Simulation summary

Within rev-vdW-DF2, cubic hafnium sulfide HfS2 (Fd-3m) is found to have a formation energy per atom of -1.7 eV/atom. monoclinic BaFeSeO6 (C2) (++−− spin pattern) was studied in PBEsol, where its net magnetization equals 0.0 Bohr magnetons per atom. orthorhombic tungsten titanium germanide WTi2Ge3 (Amm2) was studied in PBEsol, where its calculated band gap Eg equals 0.0 eV. Cr8Co (I4/mmm) was studied in MACE-MPA-0 (machine-learned potential), where its volume equals 12 Å3/atom. 3R-Nb2CS2 (+0.8% [11-20] uniaxial strain) was studied in vdW-DF2, where its mean density of states in a window of roughly ±0.2 eV centred on EF equals 0.343 states/eV per atom. Within LDA, B19 VPt (+1.2% [100] uniaxial strain) is found to have a mean Fermi speed of 3.266 10⁵ m/s, a strain energy per atom of 2.638 meV per atom and a uniaxial stress σ (positive in tension) of 4.826 GPa. Within r2SCAN, TiW3CN3 (P3m1) is found to have a formation energy per atom of -0.4 eV/atom. Within LDA, orthorhombic In3Ga3PSb5 (Pmm2) ((001) biaxial strain, ε = -3.6%) is found to have a mean density of states in a window of roughly ±0.4 eV centred on EF of 0.380 states/eV per atom. Within HSE06, rhombohedral intermetallic W4Mo3 (R-3m) is found to have a mean density of states in a window of roughly ±0.2 eV centred on EF of 0.362 states/eV per atom, a Hill-averaged shear modulus GH of 162.2 GPa, an E_VRH of 414.9 GPa, a C11 of 520.5 GPa, a C12 of 203.4 GPa and a C13 of 217.5 GPa. triclinic C4H10Br2CuN10 (P-1) was studied in PBEsol+D3(BJ), where its highest spin moment of any atom equals 0.477 Bohr magnetons. Within PET-MAD-S 1.6 (machine-learned potential), cubic Ag3AsSe4 (P-43m) is found to have a vL (polycrystal) of 3.341 km s⁻¹, a transverse acoustic velocity vT in polycrystalline form of 1.418 km s⁻¹ and a Debye temperature (elastic) of 160.6 K. Within HSE06, hexagonal close-packed Ti (+4.5% shear deformation between [0001] and [11-20]) is found to have a calculated band gap Eg of 0.0 eV. Experimentally, unstrained Ti (P63/mmc) has a band gap of 0 eV (a metal, no gap). Within HSE06+D3(BJ), orthorhombic C3H3IO2 (Cmce) (at 2 GPa) is found to have a calculated Eg^dir of 3.372 eV and a reciprocal of the direction-averaged inverse hole effective mass of 2.631 m0. monoclinic In2BPAs2 (Pm) was studied in LDA, where its mean density of states in a window of roughly ±0.4 eV centred on EF equals 0.101 states/eV per atom. Within r2SCAN, BaCuAs (I41md) is found to have a volume of 25 Å3/atom. cubic intermetallic WCo4Pt (F-43m) was studied in PBEsol, where its wavenumber of the lowest-lying optical phonon at the Brillouin zone centre (negative if imaginary) equals 82.32 cm⁻¹. orthorhombic yttrium manganese boride YMn2B6 (Immm) was studied in SevenNet-l3i5 (machine-learned potential), where its Hill-averaged shear modulus GH equals 114.5 GPa, its E_VRH equals 292.1 GPa, its Poisson's ratio (Hill) equals 0.275, its vL (polycrystal) equals 8.352 km s⁻¹, its transverse acoustic velocity vT in polycrystalline form equals 4.649 km s⁻¹ and its Debye temperature (elastic) equals 736.1 K. Zr2TeSe (P-1) was studied in PET-OMat-S (machine-learned potential), where its Hill-averaged shear modulus GH equals 57.63 GPa, its E_VRH equals 144.4 GPa, its highest Γ-point phonon frequency of the simulation cell equals 219.2 cm⁻¹, its total-energy difference E − E(ordered Pmc21) equals -17.98 meV per atom, its Poisson's ratio (Hill) equals 0.253 and its vL (polycrystal) equals 4.915 km s⁻¹. orthorhombic Ti3NbSiC2 (Cmcm) was studied in r2SCAN, where its density equals 5.307 g/cm^3, its mean nearest-neighbor separation equals 2.181 Å, its unit-cell edge length a equals 3.214 Å, its lattice parameter b equals 10.25 Å, its c-axis lattice parameter equals 10.96 Å and its Nb-site bond length averaged over the 2 nearest neighbours equals 2.171 Å. tetragonal Cd4ZnSeTe4 (I-4m2) was studied in Stillinger-Weber (force field), where its wavenumber of the lowest-lying optical phonon at the Brillouin zone centre (negative if imaginary) equals 40.41 cm⁻¹. monoclinic NbPtS2Se2 (Cm) was studied in optB88-vdW (remark: doubtful: it includes the strain energy of another functional's geometry), where its formation energy per atom equals -0.7 eV/atom. Within HSE06, orthorhombic iron boride FeB4 (Pnnm) (+3% [010] uniaxial strain) is found to have a calculated band gap Eg of 0.0 eV. In the lab, unstrained FeB4 (Pnnm) shows a band gap of 0 eV (a metal, no gap). trigonal indium bismuth selenide InBi4Se7 (P-3m1) was studied in rVV10, where its Hill-averaged shear modulus GH equals 16.76 GPa, its E_VRH equals 43.87 GPa, its C11 equals 69.69 GPa, its C12 equals 26.89 GPa, its C13 equals 28.38 GPa and its C33 equals 44.47 GPa. tetragonal intermetallic CrSn3 (I4/mmm) was studied in PET-OMat-S (machine-learned potential), where its wavenumber of the lowest-lying optical phonon at the Brillouin zone centre (negative if imaginary) equals 26.56 cm⁻¹.